Computed values

Fe$_3$Co$_2$Mn in P-3m1 was studied in PBE, where its net moment equals 2.2 μB/atom.
Al$_3$As$_2$Sb in Imm2 was studied in GW (G₀W₀@PBEsol), where its theoretical smallest direct gap equals 1.657 eV.
Mo4S3Te5 in Pm was studied in rev-vdW-DF2, where its theoretical band gap equals 0.0 eV.
Cd2SeTe in R3m (-2.4% biaxial strain in the (0001) plane) was studied in PET-OMat-S+D3(BJ) (machine-learned potential), where its energy relative to the unstrained cell equals 8.068 meV/atom and its mean in-plane stress, positive in tension equals -1.748 GPa.
Within rigid-ion Morse (force field), ordered Sn$_{0.25}$Si$_{0.75}$O$_2$ in R3m is found to have a lowest optical phonon at the zone centre (negative if imaginary) of -170.1 cm⁻¹.
Within LDA, β-Nb2N in P-31m (-2.4% biaxial strain in the (0001) plane) is found to have a lattice constant a of 5.111 Å, a lattice constant c of 5.030 Å, a density of 8.749 g/cm³, a mean distance to the nearest neighbour of 2.116 Å, a shortest distance from N to its first shell of neighbours of 2.115 Å and a longest distance from N to its first shell of neighbours of 2.122 Å. Experimentally, unstrained Nb2N (P-31m) has a = 5.267, c = 4.987 Å. Experimentally, unstrained Nb2N (phase not stated) has a density of 8.08 g/cm³.
SiSn in Fm-3m was studied in optB88-vdW, where its theoretical band gap equals 0.0 eV.
diamond cubic Si in Fd-3m was studied in GFN1-xTB (tight binding) (remark: without LO-TO splitting), where its top optical phonon equals 439 cm-1. In the lab, it shows a highest zone-centre phonon of 520.2 cm⁻¹ (diamond, single crystal, 298 K, Raman scattering).
WSiO$_4$ in Pnc2 was studied in r2SCAN, where its energy of formation equals -2.2 eV/atom.
PbSiSb$_2$ in R3m was studied in LAK, where its density of states within about 0.2 eV of the Fermi level equals 0.230 states/eV per atom and its mean Fermi velocity equals 5.103 10⁵ m/s.
Ni$_3$Ga$_9$Si in P6$_3$/mmc was studied in PBE, where its largest spin moment on one atom equals 0.000 μB.
RhCo$_2$Ni in P3m1 was studied in PET-OMat-S (machine-learned potential), where its shear modulus (Hill average) equals 98.36 GPa, its Young's modulus (Hill average) equals 252.3 GPa, its elastic constant C11 equals 341.6 GPa, its elastic constant C12 equals 129.7 GPa, its elastic constant C13 equals 108.4 GPa and its elastic constant C33 equals 363.4 GPa.
Within r2SCAN, KI in Fm-3m (3 GPa) (remark: doubtful) is found to have a mean electron mass of 0.32 m_e. Measurements on KI (NaCl structure, Fm-3m) at ambient pressure find an electron mass of 0.398 m_e (band mass, not polaron mass).
A 2D sheet of SnSSe was studied in PET-OMAD-S (machine-learned potential), where its lowest optical phonon at the zone centre (negative if imaginary) equals -83.96 cm⁻¹.
BiSc$_2$InN$_4$ in P4/mmm (+2% (001) biaxial strain, out-of-plane dimension fixed) was studied in PBEsol, where its mean distance to the nearest neighbour equals 2.361 Å, its shortest distance from Sc to its first shell of neighbours equals 2.361 Å and its longest distance from Sc to its first shell of neighbours equals 2.385 Å.
Within LDA, Ga$_4$PNSb$_2$ in I-4 is found to have a volume of 20 Å³/atom.